[HSE06] 2H-AgAlO2, +2.4% (11-20) biaxial strain, out-of-plane dimension fixed: computed Eg = 2.62 eV; vs expt.: unstrained AgAlO2 (Pna21): band gap 2.95 eV (powder)
[PBEsol] FeNi3Si2 (space group P-6m2, No. 187): magnetic moment per atom = 0.17 μB per atom
[r2SCAN+SOC] CdS (space group R3m, No. 160), at 4.5 GPa: computed Eg = 1.73 eV; vs expt.: CdS (hexagonal, P63mc) at ambient pressure: band gap 2.42 eV
[PBEsol] ordered Cd0.75Zn0.25Se (space group P-43m, No. 215), in the unit cell of Cd3ZnS4: electron effective mass = 0.08 m_e
[BLYP] AlB2N2Sb (space group P3m1, No. 156): cell volume per atom = 12.1 Å3/atom
[LDA] C12H8AgN5Se3 (space group C2, No. 5): hole effective mass (harmonic mean over directions) = 0.454 m_e
[HSE06] NiCu3Al (space group I4mm, No. 107), at 5 GPa: cell volume per atom = 11.7 Å3/atom
[HISS] fluorite-type PdH2: Hill-averaged shear modulus GH = 15.30 GPa, aggregate Young's modulus Y (VRH) = 44.58 GPa, Hill-averaged Poisson ratio = 0.457, polycrystalline P-wave velocity = 4.791 km/s, aggregate shear-wave velocity VS = 1.349 km/s, elastic Debye temperature θD = 237.9 K
[PBEsol] Cs2GeCl2At2 (space group I4/mmm, No. 139): formation enthalpy = -1.31 eV per atom
[AM05] NiCu3 (space group Pmm2, No. 25): cell volume per atom = 11.0 Å3/atom
[PBEsol] Ti3Sn2N5 (space group C2/m, No. 12): cell volume per atom = 11.9 Å3/atom
[AM05] MgGeF6 (space group P-31c, No. 163) (remark: doubtful): hole effective mass (harmonic mean over directions) = 7.283 m_e
[PBEsol] Ca2PtAu (space group Amm2, No. 38) (remark: without LO-TO splitting): maximum zone-center phonon frequency (no LO-TO splitting) = 208 cm-1
[MACE-MPA-0 (machine-learned potential)] LaZrCo2Ge2 (space group P-3m1, No. 164): formation enthalpy = -0.66 eV per atom
[HSE12s] LiAgAl2Sn2Se8 (space group Imm2, No. 44), uniaxial strain ε = +1% along [001]: computed Eg = 0.83 eV
[r2SCAN] PbSn2HgSe4 (space group Cmmm): formation enthalpy = -0.39 eV per atom
[PET-OMAD-S (machine-learned potential)] Rb3KIn4Bi4H4 (space group R3m, No. 160): bulk modulus = 19 GPa
[PBEsol+DMFT] Zr3Fe2Rh (space group P4/mmm): maximum dynamically screened moment of a d shell in the paramagnetic state = 0.509 μ_B, largest instantaneous d-shell magnetic moment = 1.751 μ_B, quasiparticle mass enhancement 1/Z = 1.595
[rVV10] C12H8AuN5O3 (space group C2, No. 5) (remark: doubtful): hole effective mass (harmonic mean over directions) = 2.468 m_e
[HSE06+D3] C14H10N4O4 (space group P-1, No. 2), at 1 GPa: cell volume per atom = 9.8 Å3/atom; vs expt.: C14H10N4O4 (P-1) at ambient pressure: volume 10.53 Å³/atom (298 K, diffraction)
[HSE06+D3(BJ)] C6H8Cl6Cu2N4 (space group P-1), -2.4% biaxial strain in the (001) plane, other dimensions held (remark: not the ground state): maximum local spin moment = 0.636 μ_B
[HSE06] Au3Ag4Ni2In3 (space group P3m1, No. 156): computed Eg = 0.00 eV
[PBEsol] Ba2UCdO6 (space group Fm-3m, No. 225): ρ = 7.535 g/cm3, mean NN distance = 2.276 Å, unit-cell edge length a = 8.598 Å, mean bond length between the Cd site and its 4 nearest neighbours = 2.236 Å
[MVS] Rh2CoSn (space group I4/mmm, No. 139): density of electronic states g(E) within roughly 0.2 eV on either side of the Fermi level = 0.962 states/eV per atom, avg. Fermi velocity vF = 2.728 10⁵ m/s, degree of spin polarisation around EF = -68.40 %, maximum local spin moment = 2.090 μ_B
[LDA] Ca6SO2I6 (space group P-31m, No. 162): hole effective mass (harmonic mean over directions) = 0.551 m_e
[optB86b-vdW] Zr4C2AsSe (space group P-6m2, No. 187), in the unit cell of Ti4C2AsSe: density of electronic states g(E) within roughly 0.2 eV on either side of the Fermi level = 0.369 states/eV per atom
[BEEF-vdW] NbAu3Zn2 (space group P4/mmm, No. 123): formation enthalpy = -0.15 eV per atom
[PBEsol] NiFe (space group Pm-3m, No. 221): cell volume per atom = 11.1 Å3/atom; vs expt.: NiFe (P4/mmm): volume 11.49 Å³/atom (diffraction)
[HSE06] RuPtGe2Si2 (space group R-3m): computed Eg = 0.00 eV
[SevenNet-l3i5 (machine-learned potential)] Au7Ag2 (space group P-31m, No. 162) (remark: without LO-TO splitting): maximum zone-center phonon frequency (no LO-TO splitting) = 127 cm-1
[r2SCAN] Fe9O10 (space group P-1, No. 2) (remark: not the ground state): density of electronic states g(E) within roughly 0.4 eV on either side of the Fermi level = 0.307 states/eV per atom, degree of spin polarisation around EF = -99.95 %, maximum local spin moment = 3.752 μ_B
[DSH] C10H20N6NiO8S2 (space group P-1, No. 2): computed minimum vertical band gap = 7.213 eV